Calculated properties

Formula; Space group; Case; measured; Method; Remark; Result
KCoO₂; P4/nmm, No. 129; +2% biaxial strain in the (001) plane; -; r²SCAN; not the ground state; "highest spin moment of any atom 2.793 Bohr magnetons; strain energy E_s 6.732 meV atom⁻¹; mean in-plane stress (negative in compression) 3.684 GPa"
magnesium oxide; Fm3̄m, No. 225; -; volume 9.34 Å³/atom (diffraction); LDA; -; volume per atom 9.2 A^3/atom
1T-palladium diselenide; P3̄m1, No. 164; -; -; PBEsol+DMFT; -; "maximum dynamically screened moment of a d shell in the paramagnetic state 0.038 Bohr magnetons; largest instantaneous d-electron local moment 0.945 Bohr magnetons; quasiparticle mass renormalisation 1.033"
sodium azide; I4/mcm, No. 140; -; NaN3 (R-3m): electronic permittivity 2.2, refractive index 1.38 (in the basal plane), size of the birefringence 0.36 (at 589 nm); r2SCAN+D3(BJ)-ATM; -; "wavenumber of the lowest-lying optical phonon at the Brillouin zone centre (negative if imaginary) 133.3 cm-1; ⟨ε_∞⟩ 2.730; mean long-wavelength refractive index 1.652; birefringence n_∥ − n_⊥ relative to the optic axis -0.299"
MgZn₃S₂Te₂; C2, No. 5; -; -; HSE; -; theoretical E_g^dir 2.613 eV
AgAl₇; Cmmm, No. 65; -; -; HSE; doubtful: it includes the strain energy of another functional's geometry; E_form 0.03 eV atom⁻¹
B19 VPt; Pmma, No. 51; -; -; GGA-PBEsol; without LO-TO splitting; highest Γ-point phonon frequency 267 cm-1
NaCdIrH₆; F4̄3m, No. 216; -; -; vdW-DF2; -; E_form -0.27 eV atom⁻¹
Si2CGe; P63mc; -2.25% biaxial strain in the (0001) plane; -; GFN1-xTB (tight binding); -; volume per atom 16.1 A^3/atom
Ta₂NbRu₆Pt₃; C2/m, No. 12; at 8 GPa; -; WC; -; mean density of states in a window of roughly ±0.4 eV centred on E_F 0.715 states/eV per atom
W₂Rh; Fd3̄m, No. 227; on the lattice of Cr2Rh; -; SevenNet-l3i5 (machine-learned potential); without LO-TO splitting; highest Γ-point phonon frequency 471 cm-1
HfTi2Fe3Al6; Imm2; -; -; PBEsol0; -; theoretical E_gap 1.72 eV
Ca₃La₃Al₂GaSi₃; C2, No. 5; -; -; PET-OMat-S (machine-learned potential); -; incompressibility 51 GPa
CaCdZnTe2Se; C2; -; -; r²SCAN; -; mean distance d_avg of the 4 nearest atoms from the Ca site 2.974 Å
Mg₃HgS₃Se; Cm, No. 8; -; -; AM05; -; harmonic average of the effective mass of holes over crystal directions 0.625 m_e
Cs3LiMoWO8; P3m1; -; -; DD-RSH-CAM; -; theoretical E_g^dir 8.568 eV
Zn3Se2Te; P3m1; -; -; PET-OMat-S (machine-learned potential); -; incompressibility 50 GPa
VMoSi₃Ge; Cm, No. 8; +3% biaxial strain in the (100) plane; -; PET-MAD-S 1.6 (machine-learned potential); without LO-TO splitting; highest Γ-point phonon frequency 399 cm-1
ZnHfO₃; R3c, No. 161; -; -; HSE12; -; theoretical E_gap 5.91 eV
Sr₂CaAu₃Si₆; C2/m, No. 12; -; -; vdW-DF3-opt2; -; mean density of states in a window of roughly ±0.4 eV centred on E_F 0.283 states/eV per atom
InGa₅B₂Sb₈; R3m, No. 160; -; -; GGA-PBEsol; -; E_form 0.15 eV atom⁻¹
magnesium metaborate; C2/c, No. 15; -; -; r2SCAN+rVV10; -; harmonic average of the effective mass of holes over crystal directions 3.388 m_e
AgBS₂; C2/c, No. 15; -; -; r2SCAN+D3(BJ); doubtful: it relaxed to a cell whose proportions differ from the given one's by over 8%; theoretical E_gap 1.70 eV
zirconium carbide; P6/mmm, No. 191; -; -; SevenNet-0 (machine-learned potential); -; wavenumber of the lowest-lying optical phonon at the Brillouin zone centre (negative if imaginary) -236.0 cm-1
HfZrTaNb₅S₁₂; P1, No. 1; -; -; GGA-PBEsol; -; incompressibility 67 GPa
orthorhombic potassium niobate; -; -2.4% biaxial strain in the (001) plane; -; WC; -; theoretical E_gap 1.81 eV
Mg2TaN3; C2/c; -; -; optB86b-vdW; doubtful: it includes the strain energy of another functional's geometry; E_form -1.29 eV atom⁻¹
ZrTi₂N; C2/m, No. 12; -; -; r²SCAN; -; volume per atom 15.1 A^3/atom
PrNiC2; Amm2; -; -; GGA-PBEsol; -; "mean density of states in a window of roughly ±0.2 eV centred on E_F 1.897 states/eV per atom; average Fermi velocity 0.815 10⁵ m/s; spin polarization around the Fermi energy 77.84 %; highest spin moment of any atom 1.913 Bohr magnetons"
HfCdZn; P4/nmm, No. 129; -; -; GGA-PBEsol; -; "elastic tensor component C33 126.9 GPa; elastic tensor component C44 47.60 GPa; Drude plasma energy ħω_p averaged over directions 4.578 eV; intraband plasma frequency ω_p (E ∥ ab) 4.956 eV; ω_p ∥ c 3.708 eV; orientationally averaged ρλ figure of merit 14.70 10⁻¹⁶ Ω m²"
In₂GaAlO₆; P6̄m2, No. 187; -; -; r²SCAN; -; E_form -2.29 eV atom⁻¹
Ca₂ZnCd₃Ga₂Al₂; C2, No. 5; +0.75% shear strain between [001] and [010]; -; LDA; -; mean density of states in a window of roughly ±0.2 eV centred on E_F 0.344 states/eV per atom